Ni₂V₃ (space group C2/c)
functional: GGA-PBEsol
N(E) within ~0.4 eV of E_F: 1.202 states/eV per atom
maximum phonon frequency at Γ (simulation cell): 322.8 cm⁻¹

Sb₂S₃, two-dimensional crystal, +0.8% uniaxial strain along the shortest lattice vector
functional: r²SCAN
ionization potential: 5.69 eV

VBaNaF₆ (space group P312)
functional: GGA-PBEsol
lowest ω_opt(Γ) (< 0 if imaginary): 39.34 cm⁻¹

Zn₃Be₂S₅ (space group R3m), uniaxial strain ∥ [0001]: +2.4%, transverse dimensions constant
functional: HSE06
calculated E_gap: 3.71 eV

CaBeO₂ (space group I-42d), +0.5% biaxial strain parallel to (001)
functional: GGA-PBEsol
onset of the high-absorption region (α ≥ 10/μm): 5.624 eV
reflectivity at 589 nm: 10.95 %
real part of the complex refractive index at 589 nm: 1.989
extinction coefficient κ (λ = 589 nm): 0.000
real part of the complex refractive index at 193 nm: 2.568
extinction coefficient κ (λ = 193 nm): 0.709

Cd₂Ag₂La (space group I4/mmm)
functional: PET-MAD-S 1.6 (machine-learned potential)
formation enthalpy: -0.21 eV/atom

Al₅GaIr₆ (space group Cmmm)
functional: GGA-PBEsol
formation enthalpy: -0.84 eV/atom

CoZnSe₂ (space group P-4m2)
functional: rVV10
volume per atom: 21.9 Å³ per atom

PbMo₃Nb₃Ge (space group R3)
functional: PET-OMat-S (machine-learned potential)
volume per atom: 17.3 Å³ per atom

Mn₃B₄ (space group Immm), at a pressure of 4 GPa
functional: r²SCAN
net magnetic moment μ: 0.99 Bohr magnetons per atom

In₈CuCoNi₂ (space group P422)
functional: vdW-DF2
formation enthalpy: 0.14 eV/atom

Ru₂SiGe (space group P2₁)
functional: PET-OMat-S (machine-learned potential)
formation enthalpy: -0.42 eV/atom

In₃NP₂ (space group P3m1)
functional: r²SCAN
remark: doubtful: the result may have an error that comes from the set-up or the analysis
mean first-shell distance at the In site: 2.421 Å

Fe5Si (space group C2/m), no spin
functional: GGA-PBEsol
volume per atom: 10.2 Å³ per atom

Hg₂MgSeTe₂ (space group Immm)
functional: HSE06
remark: doubtful: it includes the strain energy of another functional's geometry
formation enthalpy: -0.36 eV/atom

Cd3Zn2Te4Se (space group Cm)
functional: GGA-PBEsol
calculated E_gap: 0.62 eV

Ga5Al3Bi8 (space group Amm2), on the lattice of Ga5Al3Sb8
functional: GGA-PBEsol
N(E) within ~0.4 eV of E_F: 0.063 states/eV per atom

Au₂SrO₂ (space group I4₁/amd)
functional: r²SCAN
m_e*: 0.16 m₀

Cu₄PdU (space group F-43m)
functional: r²SCAN
G_Hill: 69.10 GPa
VRH Young's modulus: 181.8 GPa
elastic stiffness coefficient c11: 251.6 GPa
elastic stiffness coefficient c12: 120.2 GPa
elastic stiffness coefficient c44: 71.47 GPa

C₁₈H₈S₄ (space group P2₁/c)
functional: revTPSS
m_h* (harmonic average over directions): 1.537 m₀

BiS₂ (space group C2/m), uniaxial strain ∥ [001]: +1.6%, transverse dimensions constant
functional: LDA
calculated E_gap: 0.96 eV
lab value: BiS2 (monoclinic high-pressure phase, C2/m): band gap 1.1 eV (powder, UV-Vis-NIR spectroscopy)

CaLiBN₂ (space group I-4m2)
functional: AM05+U
bulk modulus B: 62 GPa

InCoGe (space group P4/nmm)
functional: WC
N(E) within ~0.2 eV of E_F: 0.425 states/eV per atom
electron spin polarization in an energy window around E_F: 8.74 %
maximum local spin moment: 0.562 μ_B
magnetocrystalline anisotropy energy (positive for an easy axis): 0.036 meV/atom
magnetocrystalline anisotropy constant K (K > 0 for an easy axis): 0.352 MJ/m³
M_orb for the most magnetic atomic species: 0.047 μ_B

Cd2SiGeP3Bi (space group P1)
functional: HSE06
formation enthalpy: -0.06 eV/atom

CrV₂TiN₄ (space group R3m), fixed TiNb₂CrN₄ cell
functional: r²SCAN
N(E) within ~0.2 eV of E_F: 0.644 states/eV per atom
electron spin polarization in an energy window around E_F: 43.39 %
maximum local spin moment: 2.781 μ_B

SrB₂O₃F₂ (space group P31m)
functional: LDA
elastic stiffness coefficient c13: 43.26 GPa
elastic stiffness coefficient c33: 143.0 GPa
elastic stiffness coefficient c44: 56.52 GPa
ν_H: 0.217
polycrystalline longitudinal sound velocity: 7.033 km/s
polycrystalline transverse sound velocity: 4.230 km/s

BaRh2Sn (space group Pmmn)
functional: LDA+SOC
N(E) within ~0.2 eV of E_F: 0.544 states/eV per atom
relative total energy (R-3m phase taken as zero): 18.30 meV/atom

AlCuS₂ (space group Pmn2₁)
functional: GGA-PBEsol
median optical excitation energy: 4.924 eV
total energy with respect to the I-42d-ordered phase: 91.52 meV/atom

CSe₂ (space group Pa-3)
functional: TPSS
remark: doubtful: it includes the strain energy of another functional's geometry
relative total energy (Cmce phase taken as zero): 844.8 meV/atom

Au₃ZrSr₂Sb₄ (space group P-4m2)
functional: HSE06
formation enthalpy: -0.61 eV/atom

Pd₃PtGe₂ (space group P-6m2)
functional: PET-OMat-S (machine-learned potential)
G_Hill: 25.63 GPa
VRH Young's modulus: 72.92 GPa
elastic stiffness coefficient c11: 218.4 GPa
elastic stiffness coefficient c12: 193.3 GPa
elastic stiffness coefficient c13: 121.3 GPa
elastic stiffness coefficient c33: 166.9 GPa

Al₃InP₃Sb (space group Pmm2), uniaxially strained by -1% along [001]
functional: rev-vdW-DF2
calculated E_g^dir: 0.927 eV